{"compound": "Ba2InSbSe5", "space_group": "No. 36", "method": "HSE06, corrected for spin-orbit coupling", "computed band gap [eV]": 1.48, "experiment": "band gap 1.92 eV (powder)"}
{"compound": "CsErZnSe3", "space_group": "Cmcm", "method": "GGA-PBE", "formation energy [eV per atom]": -1.43}
{"compound": "Cs2SnI6", "space_group": "No. 225", "method": "RPBE", "highest phonon at Γ with LO-TO splitting [cm⁻¹]": 156}
{"compound": "Al", "method": "MS2", "volume [Å³ per atom]": 16.2, "experiment": "volume 16.60 Å³/atom (diffraction)"}
{"compound": "BaAl4Se7", "space_group": "Pc", "method": "PBE+D3", "lattice constant a [Å]": 7.627, "lattice constant b [Å]": 6.493, "lattice constant c [Å]": 14.628, "cell angle β [degrees]": 121.23}
{"compound": "orthorhombic Cu2CdGeS4", "system": "geometry optimized with r2SCAN", "method": "LC-ωPBE", "computed least direct gap [eV]": 6.49, "experiment": "band gap 2.05 eV (orthorhombic wurtzite-like, quoted from earlier experiment)"}
{"compound": "gurimite (Ba3V2O8)", "method": "HSE06+D3", "remark": "the highest polar mode's", "TO phonon at Γ [cm⁻¹]": 911}
{"compound": "PbVO3Cl", "space_group": "Pnma", "method": "vdW-DF3-opt2", "computed band gap [eV]": 2.02, "experiment": "band gap 2.25 eV (powder, diffuse reflectance)"}
{"compound": "half-Heusler HfPdSn", "method": "vdW-DF-cx", "volume [Å³ per atom]": 20.7, "experiment": "volume 20.83 Å³/atom (diffraction)"}
{"compound": "NaCl-type YbP", "method": "BLYP", "spin moment of Yb [μB]": 0.00, "experiment": "ordered moment 0.79 μB (for Yb)"}
{"compound": "Gd(NO3)(OH)2", "space_group": "P21", "method": "HSE06 hybrid DFT", "lattice constant a [Å]": 6.411, "lattice constant b [Å]": 3.737, "lattice constant c [Å]": 7.817, "cell angle β [degrees]": 95.95}
{"compound": "Cr2O3", "space_group": "No. 167", "method": "HSE06 hybrid DFT", "computed least direct gap [eV]": 4.59, "experiment": "Cr2O3 (corundum, R-3c): smallest direct gap 3.2 eV (film, 300 K, UV-Vis-IR absorption)"}